{"compound": "rhombohedral Al₇As₅Bi₃In", "space_group": "R3m", "method": "PET-OMat-S+D3(BJ) (machine-learned potential)", "remark": "without LO-TO splitting", "highest zone-center phonon [cm⁻¹]": 360}
{"compound": "tetragonal CdTi₂", "space_group": "I4/mmm", "system": "lattice fixed to that of Ti₂Ir", "method": "DFT (r2SCAN)", "remark": "without LO-TO splitting", "highest zone-center phonon [cm⁻¹]": 354}
{"compound": "tetragonal Cs₂F₅OP", "space_group": "I4mm", "method": "DFT (r2SCAN)", "remark": "without LO-TO splitting", "highest zone-center phonon [cm⁻¹]": 1055}
{"compound": "rhombohedral NbS₂", "space_group": "R3̄m", "system": "at 1 gigapascals", "experiment": "NbS2 (3-layer polytype, R3m) at ambient pressure: highest zone-centre phonon = 450 cm⁻¹ (Raman spectroscopy)", "method": "BEEF-vdW", "remark": "without LO-TO splitting", "highest zone-center phonon [cm⁻¹]": 391}